Simulation summary

Calculations on trigonal SSe2Zn3 in P3m1 with GGA-PBEsol yield a volume of 21.3 Å³/atom.
With rev-vdW-DF2, we obtain for orthorhombic WO2F2 (tungsten dioxydifluoride) in Pmc21 a volume of 19.5 Å³/atom.
Calculations on orthorhombic CoFeNiPt in Pmmm (-1.2% equibiaxial strain in (010)) with PET-OMat-S (machine-learned potential) yield a volume of 12.3 Å³/atom.
With MACE-MPA-0 (machine-learned potential), we obtain for tetragonal ordered In0.2Ga0.8 in P4/nbm (remark: doubtful: it relaxed to a cell whose proportions differ from the given one's by over 8%) a volume of 21.7 Å³/atom.
In the lab, YTiO3 (Pnma) shows a volume of 11.55 Å³/atom (293 K, diffraction). With r²SCAN, we obtain for YTiO3 in Pm-3m a volume of 11.5 Å³/atom.
Calculations on cubic CuO6SbSr2 in Fm-3m (ε_[001] = +1%, uniaxial) with MACE-MPA-0 (machine-learned potential) yield a volume of 12.9 Å³/atom.
As measured, GeRb2Se3 (C2/m) has a volume of 33.99 Å³/atom (diffraction). With GGA-PBEsol, we obtain for monoclinic GeRb2Se3 in C2/m a volume of 33.7 Å³/atom.
With GGA-PBEsol, we obtain for orthorhombic AlInMn in Fmmm a volume of 17.7 Å³/atom.
Calculations on monoclinic O10Ta3V in Cm with GGA-PBE yield a volume of 16.4 Å³/atom.
With GGA-PBE, we obtain for cubic HgInZn2 in F-43m a volume of 21.8 Å³/atom.
Calculations on HfZrV2Si4 in Pmm2 with r²SCAN yield a volume of 15.6 Å³/atom.
Calculations on hexagonal AuCo4In3 in P-6m2 (pressure: 5 GPa) with MACE-MPA-0 (machine-learned potential) yield a volume of 16.5 Å³/atom.
Calculations on BaSrTi2O6 in Fm-3m (-1.2% biaxial strain in the (001) plane) with GGA-PBEsol yield a volume of 12.0 Å³/atom.
Calculations on rhombohedral AuCuSn2 in R3 (+1% equibiaxial strain in (0001)) with RPBE yield a volume of 23.0 Å³/atom.
Calculations on Cu3Au-type Ag3Au with EAM (force field) yield a volume of 16.8 Å³/atom.
With PET-OMat-S (machine-learned potential), we obtain for monoclinic Hf5N6Nb in C2/m (-1.5% equibiaxial strain in (001)) a volume of 11.4 Å³/atom.
As measured, unstrained ZrSiO4 (I41/amd) has a volume of 10.97 Å³/atom (diffraction). With DFT-LDA, we obtain for cubic ZrSiO4 (zirconium(IV) silicate) in F-43m (-1.5% equibiaxial strain in (110)) a volume of 22.6 Å³/atom.
Calculations on orthorhombic NbO8Ti2Zr in C222 with GGA-PBE yield a volume of 12.9 Å³/atom.
Calculations on tetragonal ordered Cd0.5Hg0.5Se in P-4m2 (pressure: 3 GPa) with Stillinger-Weber (force field) yield a volume of 26.5 Å³/atom.
With GGA-PBEsol, we obtain for orthorhombic Al3Cu in Cmmm a volume of 14.8 Å³/atom.
With GGA-PBEsol, we obtain for Fe4Co5Ni in P4/mmm (-1.5% uniaxial strain along [100]) a volume of 10.8 Å³/atom.
As measured, ZrN (Fm-3m) at ambient pressure has a volume of 11.99 Å³/atom (diffraction). Calculations on rock salt zirconium(III) nitride in Fm-3m (pressure: 8 GPa) with GGA-PBE yield a volume of 11.8 Å³/atom.
In the lab, GdAgGe (P-62m) shows a volume of 20.92 Å³/atom (diffraction). Calculations on GdAgGe in P-62m with PET-OMat-S (machine-learned potential) yield a volume of 21.6 Å³/atom.
Calculations on MgZnO2 in P-6m2 (-1.5% biaxial strain in the (10-10) plane) with GGA-PBEsol yield a volume of 11.1 Å³/atom.
In experiments on BaMnF4 (Cmc21), the volume is 15.93 Å³/atom (245 K, diffraction). Calculations on orthorhombic BaMnF4 (barium manganese tetrafluoride) in Cmc21 (moments aligned ferromagnetically) with r²SCAN yield a volume of 15.8 Å³/atom.
With GGA-PBEsol, we obtain for rhombohedral CGe2Si2 in R3m a volume of 16.9 Å³/atom.
Experimentally, MoP (P-6m2) at ambient pressure has a volume of 14.35 Å³/atom (diffraction). With GGA-PBEsol, we obtain for WC-type molybdenum monophosphide (pressure: 1.5 GPa) a volume of 14.1 Å³/atom.
In the lab, unstrained ZrO2 (P21/c) shows a volume of 11.72 Å³/atom (diffraction). With rigid-ion Morse (force field), we obtain for anatase-type ZrO2 in I41/amd (-1% uniaxial strain along [001]) a volume of 14.2 Å³/atom.
When AlLi2Pd (F-43m) is measured, the volume is 13.72 Å³/atom (diffraction). Calculations on cubic AlLi2Pd in F-43m with LAK yield a volume of 14.4 Å³/atom.
Calculations on orthorhombic B2Fe3Ni in Cmcm with r²SCAN yield a volume of 9.0 Å³/atom.
With GGA-PBE, we obtain for monoclinic ordered In0.5Ga0.5As in C2 (C2 site ordering) a volume of 26.6 Å³/atom.
With DFT-LDA, we obtain for hexagonal ordered Si0.5Ge0.5 in P63/mmc a volume of 17.2 Å³/atom.